- LuAgSn, (10-10) film, about 8 Å thick: DFT-HSE06 density of states within about 0.2 eV of the Fermi level 0.435 states/eV per atom
- InCoIrSc in F-43m, #216, (1 1 0) surface, 4.4 Å slab: DFT-r2SCAN (remark: doubtful) density of states within about 0.2 eV of the Fermi level 0.578 states/eV per atom
- VTi2Si3 in Amm2, #38, (0 1 0) surface, 7.5 Å slab: DFT-PBEsol density of states within about 0.2 eV of the Fermi level 0.725 states/eV per atom
- InAg2Mg2 in P4/mbm, #127, (1 0 0) surface, 3.8 Å slab: r²SCAN+SOC (remark: doubtful) density of states within about 0.2 eV of the Fermi level 0.449 states/eV per atom
- Ag2Ti in P6/mmm, #191, (10-11) surface, 4.5 Å slab: HISS density of states within about 0.2 eV of the Fermi level 0.478 states/eV per atom
- rock salt PuSb: optB86b-vdW density of states within about 0.2 eV of the Fermi level 3.642 states/eV per atom, mean Fermi velocity 0.759 10⁵ m/s, spin polarisation near the Fermi level 97.78 %, largest spin moment on one atom 5.003 μB; vs measured: ordered moment 0.75 μB (for Pu, at a low temperature, by neutron diffraction, on a single crystal)
- CuSnBaSe3, film with its surfaces parallel to the (001) planes, ≈9-Å-thick layer with the outermost Se substituted by S, indices in the ordered crystal's lattice basis: DFT-r2SCAN density of states within about 0.2 eV of the Fermi level 0.593 states/eV per atom
- Au2PdTi in Pmmn, #59, (1 0 0) surface, 4.7 Å slab: HLE17 density of states within about 0.2 eV of the Fermi level 0.944 states/eV per atom
- Au2Ag in Cmcm, (100) surface, 4.1 Å film: DFT-r2SCAN (remark: doubtful) density of states within about 0.2 eV of the Fermi level 0.271 states/eV per atom
- Ta2HfN in P4/nmm, #129, (1 0 0) surface, 8.1 Å slab: DFT-PBEsol (remark: doubtful) density of states within about 0.2 eV of the Fermi level 0.732 states/eV per atom
- Al5Se8 in F-43m, #216, (0 0 1) surface, 10.4 Å slab: HISS density of states within about 0.2 eV of the Fermi level 0.179 states/eV per atom
- Cu2CoRu in P4/mmm, #123, (1 1 0) surface, 5.3 Å slab: DFT-HSE06 density of states within about 0.2 eV of the Fermi level 0.336 states/eV per atom, spin polarisation near the Fermi level -10.93 %, largest spin moment on one atom 2.158 μB
- BiMgCa in I4/mmm, #139, (1 0 0) surface, 6.8 Å slab: DFT-r2SCAN (remark: doubtful) density of states within about 0.2 eV of the Fermi level 0.402 states/eV per atom
- Ni2IrSb6 in P-31m, #162, (11-20) surface, 6.6 Å slab: DFT-HSE06 density of states within about 0.2 eV of the Fermi level 0.414 states/eV per atom
- In2AgCa3 in P4/mmm, #123: vdW-DF-cx (remark: doubtful) density of states within about 0.2 eV of the Fermi level 0.510 states/eV per atom
- Sn3Co2Y3 in C2/m, #12: DFT-PBEsol density of states within about 0.2 eV of the Fermi level 0.654 states/eV per atom, shear modulus (Hill average) 36.79 GPa, Young's modulus (Hill average) 95.99 GPa, Poisson's ratio (Hill average) 0.304, longitudinal speed of sound in a polycrystal 4.283 km/s, transverse speed of sound in a polycrystal 2.271 km/s